Computed values

Calculations on Ti2SiGe (Pmmm, orthorhombic) with LDA yield an electronic DOS in a window of about ±0.4 eV centered on the Fermi energy of 0.621 states/eV per atom.

Calculations on MoWS2Te2 (P3m1, trigonal) (periodic 1/1 multilayer) with GW (G0W0 from PBE) yield a theoretical electronic band gap of 0.75 eV.

Calculations on NaLiNb2O6 (R3) (2 + 2 superlattice) with PET-OMAD-S (machine-learned potential) yield an average volume per atom of 11.4 A^3/atom.

Calculations on a sheet of SnZnTe2 (two layers, parallel, Te over Zn) with PBE+D3(BJ) yield an interlayer binding energy of the bilayer of 0.328 J m-2.

Calculations on a 2D slab of SnSb2Te4 with HSE06@PBE yield an IP of 4.91 eV.

With AM05, we obtain for Rb2Au6P2IBr (P3m1, trigonal) (periodic 1/1 multilayer) a K0 of 12 GPa.

Calculations on alpha-BeCl2 (Ibam, orthorhombic) with PBE+D3(BJ) (remark: doubtful: the result may have an error that comes from the set-up or the analysis) yield an effective mass of electrons of 0.68 m0.

With GGA-PBEsol, we obtain for Si6GeCSn4 (Pc, monoclinic) (periodic 2/2 multilayer) an average volume per atom of 21.8 A^3/atom.

With HSE, we obtain for NaAgO (P4/nmm, tetragonal) (periodic 1/1 multilayer) a theoretical electronic band gap of 0.68 eV.

With PET-OMAD-S (machine-learned potential), we obtain for GaAlP2 (P-4m2, tetragonal) an average volume per atom of 20.3 A^3/atom.

With GGA-PBEsol, we obtain for In3GaAl2As6 (P-4m2) a ΔEf of -0.28 eV atom⁻¹.

Calculations on In2B2N2SbAs (R3m, rhombohedral) (periodic 1/1 multilayer) with PET-OMat-S (machine-learned potential) yield a C44 of 34.48 GPa.

Calculations on a 2D slab of InGaSSe (2L, θ = 0°, Se-over-hollow registry) with HSE06+D3(BJ) (remark: doubtful) yield an IP of 6.64 eV.

Calculations on Hf2SO (P-6m2, hexagonal) with MACE-MPA-0+D3(BJ) (machine-learned potential) yield a G_VRH of 39.85 GPa, a Hill-averaged Young's modulus of 110.2 GPa, a C11 of 279.1 GPa, a C12 of 63.67 GPa, a C13 of 104.2 GPa and a C33 of 312.0 GPa.

Calculations on a 2D slab of WTe2 (2L, θ = 0°, Te-over-hollow registry) with TPSS (remark: doubtful) yield an IP of 4.69 eV.

With EAM (force field), we obtain for Fe2Co2PdPtNi2 (R3m) (1 + 1 superlattice) a G_VRH of 50.94 GPa, a Hill-averaged Young's modulus of 138.4 GPa, a C11 of 260.4 GPa, a C12 of 130.3 GPa, a C13 of 104.2 GPa and a C33 of 271.6 GPa.

With rev-vdW-DF2, we obtain for a 2D slab of GeSb2STe3 a ΔEf of -0.13 eV atom⁻¹.

With GGA-PBEsol, we obtain for HfTiO4 (P-42_1m, tetragonal) (periodic 2/2 multilayer) a theoretical electronic band gap of 2.33 eV. In experiments on HfTiO4 (orthorhombic, Pbcn), the optical gap is 3.42 eV (nanostructure, nanocrystalline sputtered film, allowed indirect transition, optical transmission).

With LDA, we obtain for a 2D slab of GeBiSbTe4 (remark: doubtful) an IP of 5.43 eV.

Calculations on a 2D slab of InGaS2 (two monolayers stacked with a 180° twist, sulfur above indium) with PBE+D3 (remark: doubtful) yield an IP of 6.33 eV.

Calculations on a 2D slab of ScBiSe2Te (bilayer, twist angle 180°, Te above subsurface Se) with PBE+D3(BJ) yield a theoretical electronic band gap of 0.00 eV.

Calculations on AgCuNiSn (Pm, monoclinic) (periodic 2/2 multilayer) with GGA-PBEsol yield an average volume per atom of 14.8 A^3/atom.

Calculations on a sheet of SnS2 (two layers, turned 180°, S over a deeper S) with r²SCAN yield an IP of 7.02 eV.

Calculations on Co (Fm-3m) with GGA-PBE yield an electronic DOS in a window of about ±0.4 eV centered on the Fermi energy of 1.127 states/eV per atom, a spin polarisation near the Fermi level of -68.82 % and a maximum local spin moment of 1.744 μ_B. When Co (cubic close-packed (fcc), nanocrystalline, Fm-3m) is measured, the ordered moment is 1.8 μB (film, 21.6 nm, for Co, 300 K, SQUID magnetometry).